Computed values

When rhombohedral diarsenic tritelluride (uniaxial [0001] strain of -1.5%) is calculated with HSE06+D3(BJ), the calculated band gap is 0.2 eV. As measured, unstrained As2Te3 (C2/m) has a band gap of 1.0 eV (298 K). When Cs2TaSCl5 in #107 is calculated with DD-RSH-CAM, the calculated band gap is 5.1 eV. When CsRbLi3I5 in Cm is calculated with BEEF-vdW, the calculated band gap is 3.9 eV. When magnesium germanium nitride in #166 (+3% biaxial strain parallel to (10-10)) is calculated with r²SCAN0, the calculated band gap is 4.3 eV. In experiments on MgGeN2 (Pna21), the band gap is 4.28 eV (film, optical transmittance). When dicobalt nitride in #58 is calculated with LDA (VWN), the calculated band gap is 0.0 eV. We ran B3LYP on CsAgMgTe2 in I-4m2 (-1.5% uniaxial strain along [100]) and found that its calculated band gap is 2.9 eV. We ran PBEsol+SOC on Pt3Ni2Cd in #123 and found that its calculated band gap is 0.0 eV. We ran WC on InPb in #123 and found that its calculated band gap is 0.0 eV. When InPb (phase not stated) is measured, the band gap is 0 eV (a metal, no gap). We ran PBEsol0+SOC on Sr2ScTaO6 in #87 and found that its calculated band gap is 5.7 eV. When Ti2MoAlC2 in #186 is calculated with DFT-PBEsol, the calculated band gap is 0.0 eV. We ran DFT-PBEsol on PbSn2ZnTe4 in #12 (in the CdSn2ZnTe4 lattice) and found that its calculated band gap is 0.0 eV. We ran DFT (LDA) on Cs2AgAuTiS4 in #21 (under 1 GPa) and found that its calculated band gap is 1.2 eV. We ran DFT-HSE06 on NaNSe3 in #167 and found that its calculated band gap is 0.0 eV. When Sc3InN4 in Pm-3m (at 5 GPa) is calculated with DFT-HSE06, the calculated band gap is 1.4 eV. We ran PBEsol+DMFT on vanadium trifluoride in #221 and found that its calculated band gap is 2.7 eV. We ran DFT-PBEsol on Ca5MgTe6 in #157 and found that its calculated band gap is 1.8 eV. When TaWSe2Te2 in #156 (-0.5% biaxial strain parallel to (0001)) is calculated with DFT-HSE06, the calculated band gap is 0.0 eV. When Rb2Li2TeSe in #74 is calculated with DFT-HSE06, the calculated band gap is 3.1 eV. We ran DFT-HSE06 on AlBAs2 in R3m (-1% uniaxial strain along [1-100]) and found that its calculated band gap is 1.0 eV. We ran rMS-RPBEl on Fr3HCl2 in P-3m1 and found that its calculated band gap is 3.3 eV. When ordered Ge0.5Si0.5O2 in #65 is calculated with LDA+U, the calculated band gap is 3.2 eV. We ran DFT-HSE06 on InAlPAs in #115 (in the InAlPSb lattice) and found that its calculated band gap is 1.1 eV. We ran DFT-HSE06 on Nb6BiSb in #200 and found that its calculated band gap is 0.0 eV. When Cs2ScLuS4 in #164 is calculated with DFT-PBEsol, the calculated band gap is 1.7 eV.